DFT results

C<sub>8</sub>H<sub>16</sub>N<sub>4</sub>S<sub>2</sub> (#2) by r2SCAN+rVV10 => energy offset between the first and second valence bands 0.00 eV
luzonite-type In<sub>0.25</sub>Ga<sub>0.75</sub>N by HSE06 hybrid DFT => computed band gap 2.14 eV; vs experiment: In0.25Ga0.75N (alloy, P63mc): band gap 2.55 eV (film, 105 nm, 295 K, optical transmission)